DFT results

CuAu-ordered Ga0.5Al0.5N (P-4m2, tetragonal), (110) biaxial strain, ε_∥ = -1.5%, ε_⊥ = 0 / HSE06@PBE / calculated smallest direct gap: 4.188 eV
ordered In0.25Ga0.75S (P3m1, trigonal) / PBE+D3(BJ) / calculated smallest direct gap: 1.286 eV
AlB2N3 (R32, rhombohedral) / LDA / calculated smallest direct gap: 2.169 eV
ordered In0.5Ga0.5S0.5Se0.5, isolated sheet / r2SCAN+D3(BJ) / calculated smallest direct gap: 1.744 eV
K3Cu3As2 (R-3m), +1.5% biaxial strain in the (0001) plane / HSEsol / calculated smallest direct gap: 2.066 eV
Sb2SSeTe, sheet, +3% biaxial strain in its plane / LDA / calculated smallest direct gap: 1.018 eV
thiogallate-type cadmium aluminum sulfide / PBE / calculated smallest direct gap: 2.799 eV; vs expt.: band gap 4.2 eV (tetragonal, approximate)
tetragonal lead titanium oxide (P4mm, tetragonal) / GW (G0W0@PBE) / calculated smallest direct gap: 3.699 eV
titania (P42/nmc, tetragonal), constrained to the HfO2 lattice / HSE06 / calculated smallest direct gap: 3.596 eV; vs expt.: unstrained TiO2 (anatase, I41/amd): smallest direct gap 3.5 eV
ordered In0.5Ga0.5P (P3m1, trigonal), (0001)-plane biaxial strain: +1.6% / PBE+D3 / calculated smallest direct gap: 0.409 eV; vs expt.: unstrained In0.5Ga0.5P (alloy, F-43m): band gap 1.98 eV
GeSi13 (Cm), -3% biaxial strain in the (001) plane / PBEsol (remark: doubtful: the gap is so narrow that the bands may be crossed or inverted) / calculated smallest direct gap: 0.841 eV
alpha-quartz SiO2 (P3121) / B3LYP / calculated smallest direct gap: 8.246 eV; vs expt.: SiO2 (P42/mnm): optical gap 8.75 eV (single crystal, 290 K, optical absorption threshold)
ordered GaP0.25As0.25Sb0.5 (Pm, monoclinic) / HSE06+D3(BJ) / calculated smallest direct gap: 0.639 eV
Cu3In2AlO6 (C2/m) / PBE / calculated smallest direct gap: 0.676 eV
perovskite potassium magnesium trifluoride (Pm-3m, cubic) / HSE06@PBE / calculated smallest direct gap: 9.827 eV
ordered Cd0.5Hg0.25Zn0.25Se (Cm, monoclinic) / PBE0@PBE / calculated smallest direct gap: 1.509 eV
InAlSb2 (P-4m2) / HSE06@PBE / calculated smallest direct gap: 1.210 eV
aluminium nitride (P63/mmc, hexagonal), ε_[11-20] = -0.75%, uniaxial / PBE / calculated smallest direct gap: 4.876 eV; vs expt.: AlN (F-43m): smallest direct gap 5.93 eV (film, spectroscopic ellipsometry)
ordered PbHf0.5Ti0.5O3 (P4/mmm, tetragonal), P4/mmm starting geometry / PBEsol0 / calculated smallest direct gap: 3.505 eV
BiTaC2 (P63mc), on the lattice of BiVC2 / HSE03 / calculated smallest direct gap: 1.469 eV
Y2GeSiO7 (Cm, monoclinic), +1.5% uniaxial deformation along [001], cell otherwise fixed / PBE / calculated smallest direct gap: 4.340 eV
Sc4InN5 (C2/m) / r2SCAN / calculated smallest direct gap: 1.698 eV
ordered AgGa0.5Al0.5Te2 (I-4, tetragonal) / BLYP / calculated smallest direct gap: 0.896 eV
rock-salt rubidium chloride, at a pressure of 1 GPa / GW (G0W0@PBE) / calculated smallest direct gap: 7.966 eV; vs expt.: RbCl (NaCl structure, Fm-3m) at ambient pressure: band gap 8.5 eV